Simulation summary

According to RPBE, BiGeSbTe4 (I-4m2) has a ΔH_f of 0.0 eV atom⁻¹.

According to GGA-PBE, monoclinic HgMg5O6 (No. 10) has a ΔH_f of -2.2 eV atom⁻¹.

At the GGA-PBE level, tetragonal InN2Sc (No. 123) shows a ΔH_f of -0.7 eV atom⁻¹.

At the MACE-MPA-0 (machine-learned potential) level, cubic HfO6SnSrTi (No. 216) shows a ΔH_f of -2.9 eV atom⁻¹.

At the PBE+D4 level, CuO (P42/mmc) shows a ΔH_f of -0.6 eV atom⁻¹. In experiments on CuO (C2/c), the formation enthalpy is -157 kJ/mol (298 K).

According to r2SCAN+D3(BJ), trigonal Se4SnZr (No. 164) has a ΔH_f of -1.0 eV atom⁻¹.

At the GGA-PBEsol level, Zr6CAs5 (C2/m) shows a ΔH_f of -1.1 eV atom⁻¹.

At the SevenNet-0 (machine-learned potential) level, hexagonal B2NSb (No. 187) (remark: doubtful: it includes the strain energy of another functional's geometry) shows a ΔH_f of 1.7 eV atom⁻¹.

According to PET-MAD-S 1.6 (machine-learned potential), orthorhombic Be2CuH6 (No. 21) has a ΔH_f of 0.2 eV atom⁻¹.

At the GGA-PBE level, MgHgZn2S4 (P3m1) (P3m1 order with 10% unlike pairs) shows a ΔH_f of -0.8 eV atom⁻¹.

At the r²SCAN level, Fe3GaBi (R-3m) (remark: doubtful: it includes the strain energy of another functional's geometry) shows a ΔH_f of 0.2 eV atom⁻¹.

According to MACE-MPA-0 (machine-learned potential), orthorhombic NbO6Pb2Sn (No. 25) has a ΔH_f of -1.8 eV atom⁻¹.

At the GGA-PBEsol level, monoclinic LiNaSe4Y2 (No. 8) shows a ΔH_f of -1.7 eV atom⁻¹.

According to LDA, Mg4Hg2SeSTe4 (C2) (remark: doubtful: it includes the strain energy of another functional's geometry) has a ΔH_f of -0.7 eV atom⁻¹.

According to SevenNet-0 (machine-learned potential), monoclinic Ge7Ni8Si (No. 6) has a ΔH_f of -0.3 eV atom⁻¹.

According to MS2, tetragonal CHfNNb (No. 123) has a ΔH_f of -1.1 eV atom⁻¹.

At the SevenNet-l3i5 (machine-learned potential) level, YScAlN3 (P3m1) shows a ΔH_f of -1.5 eV atom⁻¹.

At the GGA-PBE level, hexagonal GaLa2O6Sc (No. 187) shows a ΔH_f of -3.0 eV atom⁻¹.

At the GGA-PBE level, Cd2SeTe (R3m) shows a ΔH_f of -0.5 eV atom⁻¹.

At the MACE-MPA-0 (machine-learned potential) level, orthorhombic S2Ta3 (No. 39) shows a ΔH_f of -0.8 eV atom⁻¹.

At the PET-OMat-S+D3(BJ) (machine-learned potential) level, monoclinic AuBr4In (No. 12) shows a ΔH_f of -0.7 eV atom⁻¹.

According to LDA, trigonal Re2S3Se (No. 156) has a ΔH_f of -0.5 eV atom⁻¹.

At the GGA-PBEsol level, orthorhombic Al2O5Si (No. 63) shows a ΔH_f of -2.9 eV atom⁻¹. Measurements on Al2O5Si (sillimanite, Pnma) find a formation enthalpy of -618.4 kcal/mol (298 K).

At the PET-OMat-S (machine-learned potential) level, Pd2AgAu (Fm-3m) shows a ΔH_f of -0.1 eV atom⁻¹.

At the GGA-PBE level, rhombohedral AsGaIn4Sb4 (No. 160) shows a ΔH_f of -0.1 eV atom⁻¹.

At the PET-OMat-S (machine-learned potential) level, monoclinic Al8CrMo (No. 12) shows a ΔH_f of -0.2 eV atom⁻¹.

At the r²SCAN level, hexagonal InP (No. 194) (remark: doubtful: it includes the strain energy of another functional's geometry) shows a ΔH_f of 0.0 eV atom⁻¹. When InP (F-43m) is measured, the formation enthalpy is -70.2 kJ/mol (give or take 0.023, from red phosphorus, at 298 K, by solution calorimetry in liquid tin).

At the PET-OMAD-S+D3(BJ) (machine-learned potential) level, Ge3Se2S4 (P-1) shows a ΔH_f of -0.4 eV atom⁻¹.

According to SevenNet-0 (machine-learned potential), rhombohedral NaNbO3 (No. 161) has a ΔH_f of -2.5 eV atom⁻¹. As measured, NaNbO3 (Pbcm) has a formation enthalpy of -1315.9 kJ/mol (298 K).

At the PBE+D3(BJ) level, rhombohedral HfSTe (No. 160) shows a ΔH_f of -1.1 eV atom⁻¹.

At the MACE-MPA-0 (machine-learned potential) level, monoclinic GaIn2P3 (No. 8) shows a ΔH_f of -0.3 eV atom⁻¹.

According to AM05, rhombohedral Al3As3In2P2 (No. 160) (remark: doubtful: it includes the strain energy of another functional's geometry) has a ΔH_f of -0.3 eV atom⁻¹.